Computed values

[vdW-DF-cx] Cl1 Nd1 Os1 [P3̄m1]: formation energy from the elements = -1.13 eV per atom
[G0W0 with the Bethe-Salpeter equation (from r2SCAN)] C₂₀H₄B₂F₁₀ [P1̄]: calculated G0W0+BSE optical gap = 3.01 eV, energy of the lowest-lying direct excitonic state at the G₀W₀+BSE level = 3.01 eV, calculated exciton binding energy Eb accounted for in the optical band gap = 1.11 eV, Eb (lowest singlet exciton, G0W0 QP levels) = 1.11 eV
[r2SCAN+U] F7 Li1 O3 V3 [P1]: average volume per atom = 12.0 A^3/atom
[r2SCAN] Ru2 Ta1 Ti1 [Fm3̄m]: logarithmic average phonon frequency ω_log in r2SCAN = 17.0 meV, clean-limit London penetration depth (r2SCAN) = 53 nm, r2SCAN superconducting coherence length in the clean limit = 51 nm, relative spread of the superconducting gap Δk across the Fermi surface in r2SCAN = 58 %, electron–phonon coupling constant times mean square phonon energy in r2SCAN = 267 meV²
[r2SCAN] Ti6O [P-31c], (2-1-12) surface: E_vac − EF = 3.99 eV
[the RPA on the spins' coupling (on r2SCAN+U's orbitals)] F5 K2 Mo1 [C2/c]: energy of antiparallel relative to parallel spins in the random phase approximation = -6 meV per magnetic atom, RPA superexchange coupling across one anion = -3.0 meV
[r2SCAN] G-phase Ta₆Fe₁₆Si₇ [Fm3̄m]: average volume per atom = 12.5 A^3/atom
[r2SCAN] Cu2 Sn1 Zr1 [Fm3̄m]: modulus of rigidity = 28 GPa, Young's modulus = 79 GPa
[HSE06] La2 Na1 O6 Os1 [P2₁/c]: largest atom-resolved magnetic moment = 1.43 μ_B, magnetic polarization J = 0.00 T, magnetic energy difference ΔE = E_other − EFM (lowest-energy other order) = -6 meV per magnetic atom
[r2SCAN] Be4 Ru1 Ta1 [F4̄3m]: average volume per atom = 10.2 A^3/atom
[AFQMC on cohesion (against r2SCAN)] Cs1 Li1 O2 Zn1 [C2/c]: AFQMC correction to the cohesive energy = 0.02 eV per atom
[r2SCAN+rVV10] (010) In1 Sc1 Te3 surface [Cmc2₁]: ionization potential (IP) = 5.46 eV
[G0W0@HSE06] elpasolite Rb₂NaCrF₆: G0W0/HSE06 lowest spin-allowed direct bandgap = 8.58 eV, spin splitting of the conduction band edge (HSE06+G0W0) = 0.73 eV, G0W0 quasiparticle band gap with an HSE06 starting point = 8.57 eV, VBM exchange splitting ΔEex (G₀W₀/HSE06) = 2.77 eV
[evGW0 from r2SCAN] Li1 N1 O3 [R3̄c]: minimum direct band gap (evGW0) = 8.41 eV
[r2SCAN] hexagonal Mn3Ge [P63/mmc]: largest atom-resolved magnetic moment = 3.67 μ_B, magnetic polarization J = 0.56 T, Fermi-level spin polarization magnitude = 27 %, magnetic energy difference ΔE = E_other − EFM (lowest-energy other order) = -88 meV per magnetic atom [experiment: ordered moment 2.5 μB (for Mn, roughly, at 100 K, by neutron diffraction, on a powder); Mn3Ge (D0_22, I4/mmm): saturation magnetisation 0.09 T (298 K)]
[r2SCAN] Ti8GeSi7 [P-1]: formation energy from the elements = -0.77 eV per atom